Compound	Space group	expt.	Theory	Atomic volume [Å³/atom]
C15 TiFe2	-	TiFe2 (P63/mmc): volume 12.89 Å³/atom (diffraction)	DFT (r2SCAN)	13.2
triclinic Ca4Sc7HfZr4AsS23	#1	-	r²SCAN+rVV10	23.3
trigonal yttrium silver scandium sulfide (YAg4Sc3S8)	#156	-	DFT (r2SCAN)	21.5
tetragonal Mn-Ir-Au-Al compound Mn8Ir9Au5Al4	#123	-	DFT (r2SCAN)	14.6
triclinic barium ruthenium oxide (Ba7Ru8O32)	#1	-	DFT (r2SCAN)	17.6
monoclinic Ta-Ir-Al compound Ta4Ir5Al	#10	-	DFT (r2SCAN)	15.5
rhombohedral La4PdCu2Si3HCl	#160	-	DFT (r2SCAN)	21.3
monoclinic Sc2Se2S	#12	-	r²SCANh	23.1
Zn2NiFe3O8	C2/m	-	r²SCAN+U	10.6
cubic yttrium mercury selenide (Y2HgSe4)	#227	-	r²SCAN+rVV10	28.6
triclinic La2LuAlSi2O10	#2	-	DFT (r2SCAN)	12.7
rhombohedral La3AsTe3	#161	-	r²SCAN+rVV10	30.9
trigonal SrSi2O2	#164	-	DFT (r2SCAN)	17.1
TiSiO4	F-43m	-	DFT (r2SCAN)	20.5
orthorhombic magnesium tin oxide (MgSn2O5)	#63	-	DFT (r2SCAN)	13.0
cubic titanium oxide (Ti13O15)	#223	-	DFT (r2SCAN)	10.1
rhombohedral cadmium tin telluride (CdSnTe2)	#160	-	HSE06+D3	33.0
trigonal Zr12CdTlC6Te4	#143	-	DFT (r2SCAN)	18.3
triclinic lanthanum selenide (La7Se10)	#2	-	DFT (r2SCAN)	34.0
BC8 elemental tin	-	Sn (I41/amd): volume 27.06 Å³/atom (298 K, diffraction)	DFT (PBEsol)	31.4
tetragonal sodium silver fluoride (NaAgF4)	#140	volume 13.50 Å³/atom (diffraction)	r²SCAN+rVV10	12.8
Cs2Ga(NH2)F4	P21	-	hybrid DFT (HSE06)	17.8
trigonal Ti3B5O	#164	-	DFT (r2SCAN)	9.2
CsRbBa2Hf2Ta2O12	Amm2	-	DFT (r2SCAN)	15.3
trigonal sodium lithium scandium telluride (NaLiSc2Te4)	#156	-	r²SCAN+rVV10	28.4
RaCa7W7MoO32	P1	-	r²SCANh	13.5
MgHg2Cd8TcS12	P1	-	HSEsol	24.4
FeB-type hafnium monosilicide	-	volume 16.97 Å³/atom (diffraction)	DFT (r2SCAN)	16.9
orthorhombic Ba-Th-Pd compound Ba2ThPd3	#71	-	DFT (r2SCAN)	28.7
orthorhombic beryllium nickel fluoride (BeNiF6)	#61	-	r²SCAN+rVV10	12.0
orthorhombic BiSbO3	#18	-	DFT (r2SCAN)	17.6
Ba3SbBO3	P63/mmc	-	r²SCAN+rVV10	24.4